DFT results

Ti<sub>2</sub>ZnAl (P4/mmm, no. 123) by DFT (PBEsol) => lowest optical phonon at the zone centre (negative if imaginary) 158.5 cm⁻¹, resistivity from phonons at 300 K (in the basal plane) 21.02 μΩ cm, resistivity from phonons at 300 K (along c) 53.82 μΩ cm, electron-phonon coupling constant λ 0.381, electrons' mean free path at 300 K 4.535 nm
AgYTe<sub>2</sub> (R3m, no. 160) by PET-OMat-S (machine-learned potential) => shear modulus (Hill average) 4.31 GPa, Young's modulus (Hill average) 11.50 GPa, elastic constant C11 39.89 GPa, elastic constant C12 23.66 GPa, elastic constant C13 3.40 GPa, elastic constant C33 7.31 GPa
Ga<sub>4</sub>GeSb<sub>2</sub>Se (I-42m, no. 121) by r2SCAN meta-GGA => volume 26.3 Å³/atom
TaVTi<sub>4</sub>Ga<sub>2</sub> (I4/mmm, no. 139) by DFT-LDA => net moment 0.14 μB/atom
Ga3AsSb2 (P3m1), at 8 GPa by MACE-MPA-0 (machine-learned potential) => volume 24.7 Å³/atom
Nb<sub>5</sub>Ga (P2/m, no. 10) by HSE06 hybrid DFT => density of states within about 0.2 eV of the Fermi level 0.725 states/eV per atom, shear modulus (Hill average) 56.25 GPa, Young's modulus (Hill average) 152.6 GPa, Poisson's ratio (Hill average) 0.356, longitudinal speed of sound in a polycrystal 5.434 km/s, transverse speed of sound in a polycrystal 2.567 km/s
Nb4AlSnC2 (P-6m2) by PET-OMAD-S (machine-learned potential) => volume 15.0 Å³/atom
Zr2V2CN3 (Pm) by PET-MAD-S 1.6 (machine-learned potential) (remark: without LO-TO splitting) => top optical phonon 665 cm-1
Al<sub>6</sub>PAs<sub>5</sub> (C222, no. 21) by DFT (PBEsol) => bulk modulus 75 GPa
rock-salt HfN, -1% biaxial strain in the (111) plane by r2SCAN meta-GGA => phonon-limited resistivity at 300 K 14.7 μΩ cm; vs measured: unstrained HfN (fcc, Fm-3m): resistivity = 33 μΩ cm
Zn3Ga2Se6 (R3), -1% uniaxial strain along [0001] by DFT-LDA => volume 22.3 Å³/atom
Nb2ZnCl6 (C2/m) by HSE06+D3(BJ) => lowest optical phonon at the zone centre (negative if imaginary) 79.22 cm⁻¹
BaSi<sub>2</sub> (P4<sub>3</sub>32, no. 212) by SCAN => calculated band gap 0.17 eV; vs measured: BaSi2 (Pnma): band gap = 1.24 eV (diffuse reflectance)
Y<sub>2</sub>HfN (Immm, no. 71), on the lattice of Sc2HfN by PET-OMat-S (machine-learned potential) => lowest optical phonon at the zone centre (negative if imaginary) 126.9 cm⁻¹
Bi<sub>2</sub>Te<sub>2</sub>Se (P2<sub>1</sub>/m, no. 11) by r2SCAN meta-GGA => energy of formation -0.24 eV/atom; vs measured: Bi2Te2Se (R-3m): formation enthalpy = -112 kJ/mol, or -0.232 eV/atom
SrSnO3 (R-3) by HSE06 hybrid DFT => calculated band gap 4.47 eV; vs measured: SrSnO3 (Pnma): band gap = 4.1 eV
ordered Cs<sub>0.5</sub>Rb<sub>0.5</sub>Li<sub>2</sub>Bi (Pmm2, no. 25) by DFT (PBEsol) (remark: doubtful) => hole mass (harmonic mean over directions) 0.172 m_e
SrGeAs<sub>2</sub>O<sub>8</sub> (C2/m, no. 12) by HSE06 hybrid DFT => calculated band gap 4.96 eV
NaZrPO<sub>5</sub> (C2/c, no. 15) by r2SCAN+D3(BJ) => mean electronic relative permittivity 3.165, long-wavelength refractive index (mean over directions) 1.779
NbCo<sub>5</sub> (Cmmm, no. 65) by HSE06 hybrid DFT (remark: doubtful: the cell isn't fully relaxed) => calculated band gap 0.00 eV
RbSnAs (R3m, no. 160) by WC => volume 33.2 Å³/atom
BaSnPbO<sub>3</sub> (Cc, no. 9) by DFT (PBEsol) => mean electron mass 0.74 m_e
LiYS<sub>2</sub> (R-3m, no. 166) by HSE06 hybrid DFT => calculated band gap 2.79 eV
RuPd<sub>5</sub>GeSi<sub>2</sub> (Amm2, no. 38) by SOGGA11 => density of states within about 0.2 eV of the Fermi level 0.482 states/eV per atom
ordered AlP<sub>0.5</sub>As<sub>0.5</sub> (P3m1, no. 156) by GFN1-xTB (tight binding) => volume 21.4 Å³/atom
rock-salt CaO, +3.6% shear strain between [110] and [001] by B3LYP => calculated smallest direct gap 5.991 eV, energy relative to the unstrained cell 4.783 meV/atom, shear stress 2.881 GPa; vs measured: unstrained CaO (NaCl structure, Fm-3m): smallest direct gap = 6.88 eV (2 K, at X)
Sn<sub>3</sub>Ge<sub>3</sub>Se<sub>2</sub>Te<sub>4</sub> (Cm, no. 8) by AM05 => volume 27.3 Å³/atom
Cr3Si-type Mo<sub>3</sub>Sn, +1.6% biaxial strain in the (110) plane by PET-MAD-S 1.6 (machine-learned potential) => energy relative to the unstrained cell 9.149 meV/atom, mean in-plane stress, positive in tension 5.455 GPa
chalcopyrite AgInTe<sub>2</sub> by HSE06 hybrid DFT (remark: doubtful: it includes the strain energy of another functional's geometry) => energy of formation -0.42 eV/atom; vs measured: formation enthalpy = -115 kJ/mol (at 298 K, by electromotive force measurements)
NbZnCu<sub>4</sub> (F-43m, no. 216) by DFT (PBEsol) => energy of formation 0.09 eV/atom
TiMoZn<sub>4</sub> (P4/mmm, no. 123) by DFT (PBEsol) => calculated band gap 0.00 eV
Pd<sub>3</sub>In (Pm-3m, no. 221) by r2SCAN meta-GGA => density 11.27 g/cm³, mean distance to the nearest neighbour 2.828 Å, lattice constant a 3.999 Å, mean distance from the In site to its 12 nearest neighbours 2.828 Å